Computed values

crystal	symmetry	case	theory	remark	result	measured
RbO8	P4/mmm	neutral H(i) center, 36-atom cell, O-rich	MACE-MPA-0 (machine-learned potential)	doubtful: it includes the strain energy of another functional's geometry	defect formation energy 1.23 eV	-
Fe2O3	R-3c	Br substituting for O, 1 in 24	PBEsol	-	density of states within about 0.4 eV of the Fermi level 0.764 states/eV per atom; spin polarisation near the Fermi level -68.69 %; largest spin moment on one atom 0.923 μB	-
(100) PdGaAl surface	I4mm	10.0 Å film	r²SCAN+D3(BJ)-ATM	-	density of states within about 0.2 eV of the Fermi level 0.230 states/eV per atom	-
Sc2Te3	P-1	Y(Sc) center (site 2 of 5), 1 in 16	HSE06	doubtful: it includes the strain energy of another functional's geometry	substitution energy -0.44 eV	-
(110) HfPtNiIn surface	F-43m	9.0 Å film	HSE06	doubtful: it includes the strain energy of another functional's geometry	surface energy 1.52 J/m²	-
Zr8N2O	C2/m	(010) surface, 7.6 Å film	LDA	doubtful: it includes the strain energy of another functional's geometry	surface energy 2.43 J/m²	-
(110) In2GeS surface	I-42d	6.3 Å film	TASK	-	calculated smallest direct gap 1.299 eV	-
Bi3SbSe3	P2_1/m	As(Bi) center (next to 1 Sb and 5 Se), 1 in 12	DSH	doubtful: the cells may differ in a second way, such as a distortion that only some of them made, so their differences needn't come from the stated change	calculated widest gap near the Fermi level 0.783 eV; calculated gap between filled and empty levels 0.783 eV	-
Fe3PdNi4	Pmma	neutral Pd-on-Fe antisite (site 1 of 3), 32-atom cell	PBEsol	-	density of states within about 0.4 eV of the Fermi level 0.872 states/eV per atom; spin polarisation near the Fermi level -51.02 %; net spin moment of the cell 41.68 μB; largest spin moment on one atom 2.829 μB	-
ZnBi2F12	-	two-dimensional structure	HSE06	-	ionization potential 12.23 eV	-
(11-20) Co2NiAl3 surface	P3m1	5.4 Å film	PBEsol	-	surface energy 1.83 J/m²	-
Co3AuSb12	R-3	neutral Co-on-Sb antisite (next to 2 Co), 32-atom cell, from the pure elements	PET-OMat-S (machine-learned potential)	-	defect formation energy 2.21 eV	-
BaAgSbSe3	P21/m	Bi substituting for Sb, 1 in 4	PBEsol+D3(BJ)	doubtful: it includes the strain energy of another functional's geometry	substitution energy -0.38 eV	-
wurtzite ZnTe	P6_3mc	Ca(Zn) center, 1 in 18	r²SCAN	-	calculated widest gap near the Fermi level 1.776 eV; calculated gap between filled and empty levels 1.776 eV	ZnTe (P63mc): band gap = 2.3 eV (nanostructure, micro-photoluminescence of single nanowires at room temperature)
rhombohedral double perovskite Ba2BiTaO6	-	Rb(Ba) center, 1 in 6	r²SCAN	doubtful: the moment doesn't fit the electron count, so bands are partly filled on this k-mesh	net spin moment of the cell 0.750 μB; largest spin moment on one atom 0.117 μB	-
NbSnSe4	C2/m	-	LDA+SOC	-	density of states within about 0.2 eV of the Fermi level 0.449 states/eV per atom	-